Calculated properties

CdB2SiO6 [R-3]; GAM; calculated band gap 4.57 eV
SrAu2GaSn [Imm2]; r2SCAN; lattice constant a 4.393 Å; lattice constant b 4.487 Å; lattice constant c 11.74 Å; density 9.611 g/cm³; mean distance to the nearest neighbour 2.749 Å
ZnTiTeO6 [P312]; DD-r²SCANH; calculated band gap 4.57 eV
Nb4WMo [P-3m1]; PBEsol; resistivity at 300 K 8.9 μΩ cm
BeCd3SeTe3 [Cm]; r²SCAN+SOC; hole mass (harmonic mean over directions) 0.256 m_e
beta-Li3Sb; PET-MAD-S 1.6+D3(BJ) (machine-learned potential); energy of formation -0.77 eV per atom
MgHgTe2 [Pmn21]; PBEsol; bulk modulus 36 GPa
YBi3O4Se2 [Amm2]; PBEsol (remark: doubtful); mean electron mass 0.58 electron masses
B1 InSe, +1.5% biaxial strain in the (001) plane; optB88-vdW (remark: doubtful: the k-mesh, or the interpolation on it, may be too coarse); volume 26.8 Å³ per atom
Bi4Se3 [R-3m]; r²SCAN+D4; volume 31.1 Å³ per atom
Cu4As [I4/m]; r2SCAN (remark: without LO-TO splitting); top optical phonon 205 cm⁻¹
BaY [P63/mmc]; WC; energy of formation 0.27 eV per atom
LuScZnIn [I4/mmm]; HISS+SOC; calculated band gap 0.00 eV
CaSnO3 [R-3], +2% biaxial strain in the (0001) plane; r2SCAN; lattice constant a 5.612 Å; lattice constant c 15.04 Å; density 5.021 g/cm³; mean distance to the nearest neighbour 2.123 Å; shortest distance from O to its first shell of neighbours 2.075 Å; longest distance from O to its first shell of neighbours 2.468 Å [measured: unstrained CaSnO3 (R-3): a = 5.487, c = 15.287 Å (diffraction); unstrained CaSnO3 (perovskite type, Pnma): density 5.572 g/cm³ (X-ray cell volume)]
Li2CdSnTeSe3 [Cm]; r2SCAN; highest zone-centre vibration of the computed cell 342.2 cm⁻¹; energy of mixing from Li2CdSnTe4 and Li2CdSnSe4 in the I-42m structure 6.268 meV/atom
Fe6ZnGe [P4/mmm], +0.8% biaxial strain in the (001) plane; r2SCAN; net moment 1.84 μB per atom
KLiHgS2 [I-4m2]; PBEsol; volume 22.5 Å³ per atom
Ti2TaMo3 [Cmmm]; LDA; volume 15.3 Å³ per atom
LaNiPdAs2 [I-4m2], +1% biaxial strain in the (110) plane; HSE06; calculated band gap 0.00 eV
ReSi [P213]; LDA; volume 13.4 Å³ per atom [measured: volume 13.61 Å³/atom (diffraction)]
Tl3BiTe4 [I4/mmm]; r2SCAN; lowest optical phonon at the zone centre (negative if imaginary) 13.37 cm⁻¹
TaW3 [P4/nmm]; PBEsol; energy of formation -0.10 eV per atom
Mg2ScPd [F-43m]; MACE-MPA-0 (machine-learned potential); longitudinal speed of sound in a polycrystal 4.694 km/s; transverse speed of sound in a polycrystal 2.331 km/s; elastic Debye temperature 290.0 K
Al3NP2 [P3m1], -3% biaxial strain in the (0001) plane, other dimensions held; B3PW91; calculated smallest direct gap 1.237 eV
MoAs2 [C2/m], started as C2/m; vdW-DF-C09; density of states within about 0.2 eV of the Fermi level 0.368 states/eV per atom
TiAl3 [Pm-3m], on the lattice of TiRu3; PBEsol (remark: without LO-TO splitting); top optical phonon 423 cm⁻¹
beta-Ga2Se3 [Cc]; r2SCAN; volume 25.2 Å³ per atom [measured: volume 24.56 Å³/atom (diffraction)]
Ti2PtIrCu2Al2 [P-4m2]; LDA (remark: doubtful: the average over energy may be far from the value at the Fermi level itself, and can even change the other way); density of states within about 0.2 eV of the Fermi level 0.636 states/eV per atom
RbCaSbI6 [P312], +1.5% biaxial strain in the (0001) plane; SG4; lowest optical phonon at the zone centre (negative if imaginary) 13.94 cm⁻¹
Ba2CrNbS4O2 [I4/mmm]; LDA (remark: not the ground state); density of states within about 0.4 eV of the Fermi level 0.243 states/eV per atom; spin polarisation near the Fermi level 69.78 %; largest spin moment on one atom 2.683 μB
TiTa4NbC6 [P3m1]; rMS-RPBEl; volume 11.0 Å³ per atom
FeCo3Pt2 [P2/m]; PET-OMat-S (machine-learned potential); lowest optical phonon at the zone centre (negative if imaginary) 70.42 cm⁻¹